First-principles data

Task: estimate the GFN1-xTB (tight binding) result for TiSSe (space group P-6m2) (P-6m2 ordered phase, 0% dissimilar pairs) (remark: doubtful: it relaxed to a cell whose proportions differ from the given one's by over 8%).
Answer: volume 18 Å³/atom

Q: What does PET-OMat-S (machine-learned potential) give for Ca2HgSb (space group Fm-3m) (+1% biaxial strain in the (111) plane)?
A: The volume is 29 Å³/atom.

Q: What does PET-OMat-S (machine-learned potential) give for manganese diselenide (space group Pa-3)?
A: The volume is 16 Å³/atom.

Q: What does r2SCAN meta-GGA give for HfTiNbN<sub>3</sub> (space group P3m1)?
A: The volume is 11 Å³/atom.

Q: What does r2SCAN meta-GGA give for TaNb<sub>2</sub>W<sub>4</sub>Al (space group P4/mmm)?
A: The volume is 17 Å³/atom.

Q: What does DFT (PBEsol) give for Ru4Pt2NiAl7 (space group P4mm) (-2.4% uniaxial strain along [110])?
A: The volume is 13 Å³/atom.

Q: What does GFN1-xTB (tight binding) give for Ga<sub>4</sub>Al<sub>2</sub>SbAs<sub>5</sub> (space group P3m1)?
A: The volume is 24 Å³/atom.

When unstrained Li2TiF6 (P42/mnm) is measured, the volume is 10.64 Å³/atom (diffraction).
Task: estimate the DFT (PBEsol) result for Li2TiF6 (space group P42/mnm) (-1.5% biaxial strain in the (001) plane).
Answer: volume 10 Å³/atom

In the lab, LiF (Fm-3m) shows a volume of 8.17 Å³/atom (diffraction).
Task: estimate the DFT (PBE) result for wurtzite lithium fluoride (space group P6<sub>3</sub>mc).
Answer: volume 11 Å³/atom

Q: What does DFT (PBE) give for Sr<sub>3</sub>Bi<sub>4</sub> (space group Fdd2)?
A: The volume is 38 Å³/atom.

Q: What does DFT (PBE) give for ordered AlP<sub>0.5</sub>Sb<sub>0.5</sub> (space group R3m) (P = 2 GPa)?
A: The volume is 25 Å³/atom.

Task: estimate the DFT (PBE) result for HoMn<sub>4</sub>Ni<sub>8</sub> (space group Fmm2).
Answer: volume 13 Å³/atom

Task: estimate the r2SCAN meta-GGA result for RuMo<sub>2</sub>Si<sub>6</sub> (space group P-3m1).
Answer: volume 15 Å³/atom

Q: What does MACE-MPA-0 (machine-learned potential) give for Ni3Ag2CuSn2 (space group Pmm2) (remark: doubtful: it relaxed to a cell whose proportions differ from the given one's by over 8%)?
A: The volume is 15 Å³/atom.

Q: What does DFT (PBE) give for Ca2OsH6 (space group Fm-3m) (-1% biaxial strain in the (110) plane)?
A: The volume is 10 Å³/atom.

As measured, Fe3Se4 (C2/m) has a volume of 17.70 Å³/atom (diffraction).
Q: What does DFT (PBEsol) give for Fe3Se4 (space group C2/m)?
A: The volume is 15 Å³/atom.

Q: What does r2SCAN meta-GGA give for HfZrSe4 (space group P21/m)?
A: The volume is 23 Å³/atom.

Task: estimate the DFT (PBEsol) result for ordered Sn<sub>0.4375</sub>Ge<sub>0.125</sub>Si<sub>0.4375</sub> (space group P3m1) (P = 2 GPa).
Answer: volume 25 Å³/atom

Task: estimate the SCAN result for GaBP2 (space group P-4m2) (at 15 GPa).
Answer: volume 14 Å³/atom

Q: What does SevenNet-0+D3(BJ) (machine-learned potential) give for ordered Cd<sub>0.5</sub>Hg<sub>0.5</sub>Te (space group P-4m2) ((100) biaxial strain, ε = +1%)?
A: The volume is 35 Å³/atom.

Task: estimate the GFN1-xTB (tight binding) result for Ti<sub>8</sub>CN<sub>3</sub> (space group P2/m) (remark: doubtful: it relaxed to a cell whose proportions differ from the given one's by over 8%).
Answer: volume 12 Å³/atom

Experiment gives GaN (P63mc) a volume of 11.52 Å³/atom (diffraction).
Q: What does DFT-LDA give for gallium mononitride (space group P6<sub>3</sub>/mmc)?
A: The volume is 9 Å³/atom.

In experiments on unstrained BaZnO2 (P3121), the volume is 16.84 Å³/atom (diffraction).
Task: estimate the DFT (PBE) result for BaZnO2 (space group P3121) (+1.5% biaxial strain in the (0001) plane).
Answer: volume 18 Å³/atom

Q: What does DFT (PBE) give for V<sub>3</sub>Pd<sub>20</sub>B<sub>6</sub> (space group Fm-3m)?
A: The volume is 13 Å³/atom.